First-principles data

CsCl-type MgAg by PBE+D3(BJ) -> theoretical energy gap 0.00 eV [expt.: band gap 0 eV (metallic, no gap)]
SrPd [Cmcm] by PET-OMAD-S (machine-learned potential) (remark: without LO-TO splitting) -> highest optical phonon frequency at Γ 150 1/cm
B2 MgAu [Pm3̄m] by TPSS -> N(E) within ~0.4 eV of EF 0.282 states/eV per atom
AlB2-type YB₂, -3.6% biaxial strain parallel to (0001) by GGA-PBEsol -> atomic volume 11.2 Å3/atom [expt.: unstrained YB2 (P6/mmm): volume 11.98 Å³/atom (diffraction)]
TaW [P4/nmm], m/n superlattice, m = 2, n = 2 by GGA-PBEsol -> out-of-plane (c-axis) ρλ product 7.778 10⁻¹⁶ Ω m²
YScGaN3 [P3m1], -0.75% biaxial strain in the (0001) plane by PET-MAD-S 1.6 (machine-learned potential) -> strain energy 1.844 meV per atom, avg. in-plane stress (+ = tension) -3.406 GPa
beta-cristobalite SiO2 [I-42d] by GGA-PBEsol -> incompressibility 21 GPa [expt.: SiO2 (amorphous): bulk modulus 36.9 GPa]
Ca2BeN2 [I4/mmm] by PET-OMat-S (machine-learned potential) -> atomic volume 14.7 Å3/atom
zinc-blende ZnSe [F-43m] by GGA-PBEsol -> average lattice thermal conductivity at 300 K 19.67 W/m·K, average lattice thermal conductivity of the isotopically pure crystal at 300 K 20.69 W/m·K [expt.: thermal conductivity 18 W/(m K) (cubic, single crystal)]
MoRu₂Al [Fm3̄m] by WC (remark: doubtful: the average over energy may be far from the value at the Fermi level itself, and can even change the other way) -> N(E) within ~0.2 eV of EF 1.111 states/eV per atom
ordered In₀.₅Al₀.₅N [R3m], -1.5% biaxial strain parallel to (0001) by r2SCAN+rVV10 -> harmonic average of the effective mass of holes over crystal directions 0.419 m_0
ordered Ga₀.₂₅Al₀.₇₅As [R3m] by GGA-PBEsol -> incompressibility 72 GPa
AgIn [P3m1] by PET-OMat-S (machine-learned potential) -> atomic volume 21.8 Å3/atom
VZrC2 [P-6m2] by GGA-PBEsol -> electrical resistivity at 300 K 22.5 micro-ohm cm
α-GeTe by PET-OMAD-S (machine-learned potential) -> average lattice thermal conductivity at 300 K 5.966 W/m·K, 300 K lattice thermal conductivity (LTC) transverse to the c axis 6.097 W/m·K, c-axis κ_lat at 300 K 5.703 W/m·K, average lattice thermal conductivity of the isotopically pure crystal at 300 K 6.130 W/m·K [expt.: thermal conductivity 8 W/(m K) (rhombohedral, 300 K, total, p-type with high carrier concentration), thermal conductivity 8 W/(m K) (300 K), thermal conductivity 3 W/(m K) (1e+21 carriers per cm³, 300 K, lattice part, pristine, p-type)]
GaB₂N₂P [I4̄m2] by GGA-PBE (remark: doubtful: it includes the strain energy of another functional's geometry) -> E_form -0.41 eV/atom
rock-salt ScAs [Fm-3m] by PET-OMAD-S (machine-learned potential) -> atomic volume 19.8 Å3/atom [expt.: volume 20.39 Å³/atom (diffraction)]
Heusler TaNi₂Ga by GGA-PBEsol (remark: without LO-TO splitting) -> highest optical phonon frequency at Γ 198 1/cm
Ni₂B [I4/mcm] by GGA-PBEsol -> atomic volume 8.5 Å3/atom [expt.: volume 8.82 Å³/atom (diffraction)]
L21 YAu₂In by SCAN -> N(E) within ~0.2 eV of EF 0.392 states/eV per atom, average electron speed at the Fermi level 9.053 10⁵ m/s
3C-SiC, ε_[110] = -2.4%, uniaxial by GFN1-xTB (tight binding) -> strain energy 7.344 meV per atom, uniaxial stress (tension positive) -8.742 GPa
griceite (LiF), at 15 GPa by GGA-PBEsol (remark: without LO-TO splitting) -> highest optical phonon frequency at Γ 444 1/cm [expt.: LiF (Fm-3m) at ambient pressure: highest zone-centre phonon 305.2 cm⁻¹]
Li₂RhAl [F4̄3m], cell parameters taken from Li₂AgAl by LDA (VWN) -> N(E) within ~0.2 eV of EF 0.371 states/eV per atom, average electron speed at the Fermi level 7.074 10⁵ m/s
Laves phase KBi₂ by GGA-PBEsol -> incompressibility 35 GPa